Computed values

monoclinic Co2 Rh1 Ru1 (space group Cm), +2% biaxial strain parallel to (010) by TPSS => density of states within about 0.2 eV of the Fermi level 1.328 states/eV per atom, mean Fermi velocity 2.678 10⁵ m/s, spin polarisation near the Fermi level -4.51 %, largest spin moment on one atom 1.566 μB
trigonal Al2 As2 Ga1 Sb1 (space group P3m1) by PET-MAD-S 1.6 (machine-learned potential) => lowest optical phonon at the zone centre (negative if imaginary) 52.20 cm⁻¹
tetragonal In1 N2 Y1 (space group I4/mmm) by GGA-PBE => computed band gap 0.64 eV
BiScSeTe2, sheet by HSE03 (remark: doubtful) => electron affinity 4.85 eV
rhombohedral N5 Nb3 Zr2 (space group R-3m), pressure: 3 GPa by r2SCAN meta-GGA => change in volume -0.984 %
rhombohedral S1 Se1 Sn1 (space group R3m), +1.6% uniaxial deformation along [1-100] by GGA-PBEsol => computed smallest direct gap 0.522 eV
cubic Ba2 O6 Pb1 Ti1 (space group Fm-3m) by SevenNet-l3i5 (machine-learned potential) => shear modulus (Hill average) 76.77 GPa, Young's modulus (Hill average) 194.1 GPa, elastic constant C11 235.7 GPa, elastic constant C12 88.08 GPa, elastic constant C44 78.81 GPa, Poisson's ratio (Hill average) 0.264
wurtzite CdTe (space group P63mc) by Stillinger-Weber (force field) => volume 34.4 Å³/atom; vs experiment: CdTe (F-43m): volume 34.01 Å³/atom (diffraction)
hexagonal Bi1 Nb1 Se4 (space group P-6m2), under biaxial strain of -3.6% in the (0001) plane, other dimensions fixed by DFT-LDA => computed band gap 0.00 eV
orthorhombic C1 Na6 S1 (space group Pmmm) by DFT-LDA => computed band gap 0.00 eV
beta-brass (CuZn) by DFT-LDA => bulk modulus 154 GPa; vs experiment: bulk modulus 116.2 GPa (from measured elastic constants)
triclinic Pb2 S1 Se1 (space group P-1), C2/m-type ordering by PBEsol0 => computed band gap 1.22 eV; vs experiment: PbS0.5Se0.5 (alloy, Fm-3m): band gap 0.33 eV (300 K)